Simulation summary

formula & space group & functional & magnetic moment [μB per atom] & measured \\
\hline
MnGe & P213 & MS1 & 1.2 & saturation moment per atom 1 μB (cubic B20 (FeSi type), ceramic, high-field magnetisation) \\